Simulation summary

FLiMnO (P3m1); r2SCAN+U; largest atomic magnetic moment 3.93 μB; magnetization 0.00 T; energetic preference for ferromagnetism over the lowest-lying alternative ordering -122 meV per magnetic atom
Co2FeSi2 (I4/mmm); PBE; largest atomic magnetic moment 2.88 μB; magnetization 0.00 T; Fermi-level spin polarization magnitude 0.0 %; energetic preference for ferromagnetism over the lowest-lying alternative ordering -18 meV per magnetic atom
AuC3FeN3 (P-1); r2SCAN; largest atomic magnetic moment 3.23 μB; magnetization 0.00 T
CuFe3S5 (Cc); r2SCAN; largest atomic magnetic moment 3.38 μB; magnetization 0.00 T
Eu2GaIr2Sn3 (Cm); LDA; largest atomic magnetic moment 6.64 μB; magnetization 0.95 T; Fermi-level spin polarization magnitude 52 %; energetic preference for ferromagnetism over the lowest-lying alternative ordering 2 meV per magnetic atom
AsRuTi (Ima2); r2SCAN; largest atomic magnetic moment 0.49 μB; magnetization 0.08 T; Fermi-level spin polarization magnitude 0.0 %; energetic preference for ferromagnetism over the lowest-lying alternative ordering 5 meV per magnetic atom
Co2LiO4 (C2/c); r2SCAN+U; largest atomic magnetic moment 1.02 μB; magnetization 0.00 T; energetic preference for ferromagnetism over the lowest-lying alternative ordering -5 meV per magnetic atom
Cs2F6KZr (I4/mmm); r2SCAN (remark: the magnetic order is undecided); largest atomic magnetic moment 0.40 μB; magnetization 0.00 T; energetic preference for ferromagnetism over the lowest-lying alternative ordering 0.0 meV per magnetic atom
CoCsO2 (Cmcm); r2SCAN; largest atomic magnetic moment 1.56 μB; magnetization 0.00 T; energetic preference for ferromagnetism over the lowest-lying alternative ordering -116 meV per magnetic atom [measured: CoCsO2 (Cmce): ordered moment = 2.628 μB (for Co, 300 K, neutron powder diffraction)]
Fe9O10 (P-1); r2SCAN+U; largest atomic magnetic moment 3.91 μB; magnetization 0.12 T; energetic preference for ferromagnetism over the lowest-lying alternative ordering -69 meV per magnetic atom [measured: Fe0.9O (alloy, Fm-3m): saturation magnetisation = 0.251 T (298 K, anomalous ferromagnetic-like off-stoichiometric sputtered film, antiferromagnetic in bulk, SQUID magnetometry)]
hollandite O8RbV4; r2SCAN; largest atomic magnetic moment 1.00 μB; magnetization 0.40 T; Fermi-level spin polarization magnitude 100 %; energetic preference for ferromagnetism over the lowest-lying alternative ordering 19 meV per magnetic atom
NiPtSr (Imma); r2SCAN; largest atomic magnetic moment 0.25 μB; magnetization 0.05 T; Fermi-level spin polarization magnitude 2 %; energetic preference for ferromagnetism over the lowest-lying alternative ordering 1 meV per magnetic atom
B2Be2Mn (I4/mmm); r2SCAN; largest atomic magnetic moment 2.91 μB; magnetization 0.00 T; Fermi-level spin polarization magnitude 0.0 %; energetic preference for ferromagnetism over the lowest-lying alternative ordering -81.3 meV per magnetic atom
Cl4MnRb (R-3); PBE; largest atomic magnetic moment 3.45 μB; magnetization 0.26 T; energetic preference for ferromagnetism over the lowest-lying alternative ordering 19 meV per magnetic atom
Cs2F12K2Ti3 (R-3m); r2SCAN+U (remark: the magnetic order is undecided); largest atomic magnetic moment 1.41 μB; magnetization 0.15 T; energetic preference for ferromagnetism over the lowest-lying alternative ordering 0.0 meV per magnetic atom
cobalt(II) chromate (I-4); PBE; largest atomic magnetic moment 2.29 μB; magnetization 0.27 T; Fermi-level spin polarization magnitude 100 %; energetic preference for ferromagnetism over the lowest-lying alternative ordering 8.7 meV per magnetic atom
Zr2Fe3Au (P63/mmc); r2SCAN; largest atomic magnetic moment 2.69 μB; magnetization 0.00 T; Fermi-level spin polarization magnitude 0.0 %; energetic preference for ferromagnetism over the lowest-lying alternative ordering -23 meV per magnetic atom
Cs2K2NiO4 (Pmmn); r2SCAN (remark: the magnetic order is undecided); largest atomic magnetic moment 1.96 μB; magnetization 0.24 T; energetic preference for ferromagnetism over the lowest-lying alternative ordering 0.7 meV per magnetic atom
tavorite iron(III) sulfate fluoride (C2/c); PBE; largest atomic magnetic moment 3.79 μB; magnetization 0.00 T; energetic preference for ferromagnetism over the lowest-lying alternative ordering -122 meV per magnetic atom [measured: ordered moment = 4.32 μB (for Fe, 2 K, neutron powder diffraction)]
Cl6KOs (C2/m); r2SCAN; largest atomic magnetic moment 1.58 μB; magnetization 0.00 T; energetic preference for ferromagnetism over the lowest-lying alternative ordering -17 meV per magnetic atom
FeRuSb (F-43m); r2SCAN; largest atomic magnetic moment 3.10 μB; magnetization 0.64 T; Fermi-level spin polarization magnitude 100 %; energetic preference for ferromagnetism over the lowest-lying alternative ordering 87 meV per magnetic atom
F6PdRh (R-3); r2SCAN; largest atomic magnetic moment 0.71 μB; magnetization 0.00 T; energetic preference for ferromagnetism over the lowest-lying alternative ordering -4 meV per magnetic atom
Co8N (Fm-3m); r2SCAN; largest atomic magnetic moment 2.12 μB; magnetization 1.70 T; Fermi-level spin polarization magnitude 68 %; energetic preference for ferromagnetism over the lowest-lying alternative ordering 63 meV per magnetic atom
AsMnNi (P63mc); r2SCAN; largest atomic magnetic moment 3.86 μB; magnetization 1.09 T; Fermi-level spin polarization magnitude 74 %; energetic preference for ferromagnetism over the lowest-lying alternative ordering 84 meV per magnetic atom